Calculated properties

Formula; Space group; System; Method; Remark; Result; measured
ordered WGe₀.₅Si₁.₅; Amm2; -; PBE; doubtful: it includes the strain energy of another functional's geometry; enthalpy of formation -0.21 eV atom⁻¹; -
PtCu; C2/m; (100)-oriented surface, d_slab = 10.6 Å; MEAM (force field); -; surface formation energy 1.89 J m-2; -
hexagonal Ni₃Sn; -; (0001)-oriented surface, d_slab = 6.3 Å; PET-OMat-S (machine-learned potential); -; surface formation energy 1.39 J m-2; -
GeSb₂Se₂Te₂; R3m; 2D form, 2 ML; rev-vdW-DF2; doubtful; CBM depth below vacuum 5.73 eV; -
AgGaTe2; I-42d; -; HSE06@PBE; -; calculated band gap Eg 1.12 eV; band gap = 1.15 eV
SnSeS; Imma; (110)-oriented surface, d_slab = 10.6 Å; r2SCAN; -; surface formation energy 0.33 J m-2; -
Si (silicon); C2/m; (001)-oriented surface, d_slab = 11.0 Å, hydrogen termination; LDA; -; CBM depth below vacuum 4.13 eV; -
SnSi4C3Ge2; I-4m2; -; LDA; doubtful: it includes the strain energy of another functional's geometry; enthalpy of formation 0.40 eV atom⁻¹; -
ordered Si₀.₅Ge₀.₅; P3m1; Sb at the Si position (Sb_Si), substituted fraction x = 1/18; rSCAN; doubtful: it includes the strain energy of another functional's geometry; substitution energy E_sub 0.95 eV; -
ordered In₀.₄Al₀.₆As; C2; neutral As-site vacancy (V_As) (site 3 of 3), 40 atoms/cell; PBE0; doubtful; "calculated largest Eg near the Fermi energy 1.374 eV; cell spin magnetic moment 1 μB; maximum atom-resolved spin moment 0.065 μB"; -
PbO; -; sheet; PBE; -; calculated band gap Eg 2.71 eV; -
wurtzite CdS; P63mc; (11-20) surface, 12.6 Å film; PBE; -; surface formation energy 0.32 J m-2; -